Simulation summary

compound  symmetry  case  functional  longitudinal speed of sound in a polycrystal [km/s]  transverse speed of sound in a polycrystal [km/s]  elastic Debye temperature [K]  expt.
MgO  Fm-3m, No. 225  +1.12% [001]/[110] shear strain  GGA-PBEsol  9.523  5.912  920.4  unstrained MgO (Fm-3m): transverse speed of sound 5.968 km/s (polycrystal, 99.95% dense, 295 K, ultrasonic interferometry), Debye temperature 946 K (calorimetric, low-temperature limit); unstrained MgO (rock salt, Fm-3m): longitudinal speed of sound 9.71 km/s (polycrystal)
Os2RuTi3  P-3m1, No. 164  -  GGA-PBEsol  5.992  3.306  452.3  -
antiperovskite Ca3GeN  -  -  PET-OMat-S (machine-learned potential)  5.795  3.479  406.2  -
AuPt2Sc3  P-3m1, No. 164  -  GGA-PBEsol  4.158  1.919  246.2  -
ordered Sc0.5In0.5N  P4/mmm, No. 123  +1.8% [001]/[110] shear strain  GGA-PBEsol  7.367  4.294  621.6  -
Al2CuCo  Fm-3m, No. 225  -  PET-OMAD-S (machine-learned potential)  6.132  3.058  446.4  -
B20 CoSi  P2_13, No. 198  -  PET-OMAD-S (machine-learned potential)  7.503  4.183  632.5  Debye temperature 510 K (calorimetric)
K2HF  P4/mmm, No. 123  -  GGA-PBEsol  4.576  2.678  327.7  -
Ti2CN  P4/mmm, No. 123  -  GGA-PBEsol  10.34  6.303  975.9  -
rock-salt SnTe  Fm-3m  -  GGA-PBE  3.545  2.112  217.3  longitudinal speed of sound 3250 m/s, or 3.25 km/s (ultrasonic pulse echo), transverse speed of sound 1750 m/s (ultrasonic pulse echo), Debye temperature 130 K (approximate)
fluorite-type SrCl2  Fm-3m  -  PET-OMAD-S (machine-learned potential)  4.183  2.131  235.6  longitudinal speed of sound 4.122 km/s (fluorite), transverse speed of sound 2.178 km/s (fluorite, 300 K, Hill average from single-crystal constants, resonance), Debye temperature 224 K (fluorite, calorimetric, from low-temperature specific heat)
CsCl-type SiRu  Pm-3m, No. 221  -  PET-OMAD-S (machine-learned potential)  6.784  3.610  520.1  -
rock-salt NbC  Fm-3m, No. 225  at p = 4 GPa  PET-OMAD-S (machine-learned potential)  7.675  4.194  628.6  NbC (NaCl type, Fm-3m) at ambient pressure: Debye temperature 637 K (298 K, diffraction, X-ray Debye-Waller factors)
antifluorite SnMg2  Fm-3m, No. 225  at p = 0.5 GPa  PET-OMAD-S (machine-learned potential)  4.520  2.452  277.7  SnMg2 (Fm-3m) at ambient pressure: Debye temperature 240 K (300 K)
ordered Al0.25In0.75P  P-43m, No. 215  -  GGA-PBEsol  5.256  2.856  329.0  -
CsCl-type CaPd  Pm-3m, No. 221  -  SevenNet-0 (machine-learned potential)  3.845  1.822  217.6  -